Simulation summary

La4Pt4BiSb3 (P-43m)
functional: DFT (r2SCAN)
bulk modulus B: 89 GPa

Hg2ZnTe3 (Imm2)
functional: PET-MAD-S 1.6 (machine-learned potential)
bulk modulus B: 42 GPa

triclinic AlIn2Ga2Sb5 (P1)
functional: SevenNet-l3i5 (machine-learned potential)
bulk modulus B: 35 GPa

tetragonal Sr4Pd8As4BiSbP2 (I4mm)
functional: MACE-MPA-0 (machine-learned potential)
bulk modulus B: 69 GPa

tetragonal YSc2InN4 (I-4m2)
functional: PET-OMAD-S (machine-learned potential)
bulk modulus B: 180 GPa

B1 CdO
functional: DFT (PBEsol)
bulk modulus B: 146 GPa
experimental value: bulk modulus = 147 GPa (powder, high-pressure X-ray diffraction)

rhombohedral ScAlO3 (R3c)
functional: DFT (PBEsol)
bulk modulus B: 191 GPa
experimental value: ScAlO3 (GdFeO3-type perovskite, Pnma): bulk modulus = 218 GPa (isothermal, from high-pressure compression)

orthorhombic Na2In3Sn3 (Pmmm)
functional: PET-OMat-S (machine-learned potential)
bulk modulus B: 32 GPa